DFT results

Within r2SCAN, trigonal BaGd₂O₃ in No. 164 (remark: not the ground state) is found to have a bulk modulus of 98 GPa.
trigonal Ba₂O₆Os in No. 164 was studied in PBEsol, where its volume equals 13.9 Å³ per atom.
tetragonal Ga₂InLaPd in No. 119 was studied in SevenNet-l3i5 (machine-learned potential), where its bulk modulus equals 81 GPa.
monoclinic Br₂PtTe in No. 11 was studied in SCAN+rVV10, where its hole mass (harmonic mean over directions) equals 1.794 m_e.
orthorhombic Cl₄O₄Sc₃V in No. 42 was studied in SevenNet-l3i5 (machine-learned potential) (remark: doubtful: it includes the strain energy of another functional's geometry), where its energy of mixing from ScOCl and VOCl in the Pmmn structure equals 4.551 meV/atom.
CaPdZn6 in P4/mmm was studied in PBEsol, where its bulk modulus equals 71 GPa.
3R-CuO₂Sc was studied in r2SCAN, where its volume equals 12.8 Å³ per atom. Experimentally, it has a volume of 12.75 Å³/atom (diffraction).
Within r2SCAN, tetragonal Ge₃RhSr in No. 107 (under 5 GPa pressure) is found to have a density of states within about 0.2 eV of the Fermi level of 0.323 states/eV per atom.
orthorhombic GaLiSSe in No. 24 was studied in r2SCAN, where its mean electron mass equals 0.32 electron masses.
Within HISS, chalcopyrite copper gallium selenide (ε_biax = +1% in the (100) plane) is found to have a computed band gap of 1.93 eV. In the lab, unstrained CuGaSe2 (chalcopyrite, I-42d) shows a band gap of 1.68 eV.
La2Rh2Ag in P2/m was studied in r2SCAN, where its volume equals 23.7 Å³ per atom.
orthorhombic barium tetrafluorostannate in No. 38 (at the lattice parameters of BaGeF₄) was studied in r2SCAN, where its lowest optical phonon at the zone centre (negative if imaginary) equals 84.78 cm⁻¹, its mean electronic relative permittivity equals 2.723 and its long-wavelength refractive index (mean over directions) equals 1.650.
Within HSE03, rhombohedral ordered Sr₀.₅Ca₀.₅ in No. 166 is found to have a density of states within about 0.2 eV of the Fermi level of 1.249 states/eV per atom and a mean Fermi velocity of 3.828 10⁵ m/s.
rhombohedral S₂SeZr₃ in No. 155 was studied in r2SCAN+D3(BJ)-ATM, where its energy of mixing from ZrS and ZrSe in the P-6m2 structure equals 20.05 meV/atom.
monoclinic H₄I₂MgO₂ in No. 12 was studied in LDA, where its mean electronic relative permittivity equals 3.029 and its long-wavelength refractive index (mean over directions) equals 1.740.
Within r2SCAN, alpha-B in R-3m (+0.75% uniaxial strain along [11-20]) is found to have a mean transverse strain of -0.112 %.